DFT results

Pb<sub>2</sub>ZnS<sub>2</sub>Se (Cmc2<sub>1</sub>, No. 36), (001) biaxial strain, ε = -0.5% by PBEsol → volume 27.6 Å^3/atom
Nb<sub>2</sub>WSi<sub>3</sub>C<sub>6</sub> (P3m1, No. 156), uniaxial strain ε = -2% along [1-100] by r2SCAN → volume 11.9 Å^3/atom
YCoGa5 (P4/mmm) by r2SCAN+rVV10 → volume 16.7 Å^3/atom
MnCo2Al (P4/mmm) by r2SCAN → volume 11.4 Å^3/atom
PdSe2 (Pa-3) by PBEsol → volume 19.4 Å^3/atom [measured: PdSe2 (Pbca): volume 21.20 Å³/atom (diffraction)]
Rb<sub>2</sub>SrSn<sub>2</sub>S<sub>4</sub> (C2/m, No. 12), (001) biaxial strain, ε = +2% by PET-OMAD-S (machine-learned potential) → volume 30.3 Å^3/atom
Hf3Sb4 (I4/mmm) by PET-OMAD-S (machine-learned potential) → volume 22.3 Å^3/atom
La<sub>2</sub>RhIn<sub>4</sub>Pb<sub>2</sub> (I4/mmm, No. 139) by PBEsol → volume 26.2 Å^3/atom
Re<sub>3</sub>S<sub>5</sub>Se (P3m1, No. 156) by r2SCAN+D3(BJ) → volume 18.6 Å^3/atom
NaTiSe<sub>4</sub> (P2<sub>1</sub>/c, No. 14), (010) biaxial strain, ε = +1% by r2SCAN+D3(BJ) → volume 24.0 Å^3/atom [measured: unstrained NaTiSe4 (P21/c): volume 23.86 Å³/atom (diffraction)]
Pb<sub>2</sub>Bi<sub>2</sub>S<sub>7</sub> (Imma, No. 74) by MACE-MPA-0 (machine-learned potential) → volume 27.0 Å^3/atom
Ti2Ag (I4/mmm), -0.75% uniaxial strain along [001] by r2SCAN → volume 17.1 Å^3/atom
K4Na2PBi (P-6m2) by HSE06 → volume 35.1 Å^3/atom
NaCuCdS2 (P3m1) by r2SCAN+rVV10 → volume 19.7 Å^3/atom
MgGd3O (R-3m) by PBEsol → volume 22.3 Å^3/atom
Rh<sub>4</sub>Zn<sub>3</sub>Sn (I4/mmm, No. 139) by SevenNet-0 (machine-learned potential) → volume 14.7 Å^3/atom
CuZnInSe<sub>3</sub> (Cm, No. 8) by r2SCAN → volume 24.0 Å^3/atom
CoMo<sub>2</sub>Si<sub>2</sub> (C2/m, No. 12) by r2SCAN → volume 13.2 Å^3/atom
TiMo<sub>2</sub>S<sub>3</sub>Se<sub>3</sub> (Cm, No. 8) by HSE06+D3(BJ) → volume 18.1 Å^3/atom
tungsten trioxide (WO<sub>3</sub>) (R-3c, No. 167) by PBEsol → volume 13.5 Å^3/atom [measured: WO3 (P21/c): volume 13.24 Å³/atom (diffraction)]
aluminum diboride (AlB<sub>2</sub>) (P6/mmm, No. 191), uniaxial strain ε = +1% along [1-100] by r2SCAN → volume 8.5 Å^3/atom
Mg3TeSe2 (Immm), +2% biaxial strain in the (010) plane by PBEsol → volume 22.7 Å^3/atom
TaNbSn<sub>4</sub> (I422, No. 97) by SevenNet-l3i5 (machine-learned potential) → volume 22.7 Å^3/atom
scandium polonide (ScPo) (P6<sub>3</sub>/mmc, No. 194) by r2SCAN → volume 28.1 Å^3/atom [measured: volume 26.50 Å³/atom (diffraction)]
ZrTe5 (Cmcm), -1.5% uniaxial strain along [001] by LDA → volume 31.8 Å^3/atom
orthorhombic barium disilicide, (010) biaxial strain, ε = +1.5% by PBEsol → volume 28.6 Å^3/atom [measured: unstrained BaSi2 (Pnma): volume 29.03 Å³/atom (diffraction)]
WNi<sub>8</sub> (I4/mmm, No. 139) by HSE06 → volume 10.9 Å^3/atom
Ag<sub>4</sub>Ba<sub>2</sub>SrCaBi<sub>4</sub> (C2/m, No. 12) by HSE06 → volume 31.0 Å^3/atom
carbon disulfide (CS<sub>2</sub>) (Cmce, No. 64), under an applied pressure of 0.5 GPa by r2SCAN+rVV10 → volume 23.7 Å^3/atom
manganese monogermanide (MnGe) (P6/mmm, No. 191), in the ferromagnetic phase by HSE06 (remark: doubtful) → volume 18.6 Å^3/atom
tin monoxide (SnO) (I4/m, No. 87), (100) biaxial strain, ε = -2.4% by rev-vdW-DF2 → volume 21.2 Å^3/atom [measured: unstrained SnO (P4/nmm): volume 18.13 Å³/atom (296 K, diffraction)]
TaMo3Se8 (P-6m2), +1.6% biaxial strain in the (0001) plane by rev-vdW-DF2 → volume 21.4 Å^3/atom